[r2SCAN] hexagonal LaPO4: mean atomic volume = 16 Å³ per atom [expt.: LaPO4 (P21/c): volume = 12.74 Å³/atom (diffraction)]
[r2SCAN] Na2CdSn [P6_3/mmc, No. 194], wavelength: 633, thickness: 10: solar absorptance α_s (flat surface) = 51 %, luminous transmittance T_lum at a film thickness of 10 nm = 15 %, spectral bandwidth of optical hyperbolicity = 0.00 eV
[r2SCAN+rVV10] Ag2ZnTiS4 [I-4, No. 82]: min. optical phonon freq. (Γ point) = 32 cm^-1, maximum zone-center phonon frequency with LO-TO splitting = 450 cm^-1
[HSE06] GeO2 [R3, No. 146]: calculated band gap = 5.8 eV [expt.: GeO2 (rutile, P42/mnm): band gap = 4.68 eV]